When monoclinic Y2Co2RhSi (C2/m) is calculated with PET-OMat-S (machine-learned potential) (remark: without LO-TO splitting), the highest optical phonon frequency at Γ is 322 cm⁻¹.
We ran DD-RSH-CAM on tetragonal LiMg2AlSe4 (I-4) and found that its calculated lowest direct bandgap is 4.407 eV.
In the lab, In0.5Al0.5P (alloy, F-43m) shows a smallest direct gap of 2.69 eV (film, 5 K). When rhombohedral ordered In0.5Al0.5P (R3m) (+1% biaxial strain in the (11-20) plane) is calculated with GW (G0W0@HSE06), the calculated electronic band gap is 2.07 eV.
We ran hybrid DFT (HSE06) on cubic MgGaBi (F-43m) and found that its formation energy per atom is -0.07 eV/atom.
We ran r2SCAN-L on tetragonal Ir2RhZn (I-4m2) and found that its DOS within ~0.2 eV of EF is 0.621 states/eV per atom and its mean carrier speed at the Fermi energy is 4.123 10⁵ m/s.
When orthorhombic Tl2H2I3Br (Fmm2) (-0.5% biaxial strain in the (001) plane) is calculated with LAK, the calculated lowest direct bandgap is 2.678 eV.
We ran DFT-LDA on tetragonal Hf2NbAg (P4/mmm) and found that its formation energy per atom is -0.06 eV/atom.
When monoclinic Cs2Ga2As2O (C2/m) (+6.75% shear strain between [100] and [010]) is calculated with DFT (PBEsol) (remark: without LO-TO splitting), the highest optical phonon frequency at Γ is 616 cm⁻¹.
When HfZrTi2P2 (I4mm) is calculated with optB88-vdW, the DOS within ~0.2 eV of EF is 0.503 states/eV per atom.
When rhombohedral NbMoCN (R3m) is calculated with hybrid DFT (HSE06), the DOS within ~0.2 eV of EF is 0.282 states/eV per atom and the mean carrier speed at the Fermi energy is 6.746 10⁵ m/s.
We ran DFT (PBEsol) on Nb5Fe (P4/mmm) (-0.8% biaxial strain in the (001) plane) and found that its cell volume per atom is 16.2 Å^3/atom.
In the lab, CdTe (P63mc) shows a band gap of 1.47 eV (film, UV-Vis absorption). We ran B1WC on wurtzite cadmium telluride (P63mc) (+4.5% shear strain between [11-20] and [1-100]) and found that its calculated lowest direct bandgap is 1.540 eV, its strain energy Es is 3.034 meV/atom and its shear stress τ is 0.627 GPa.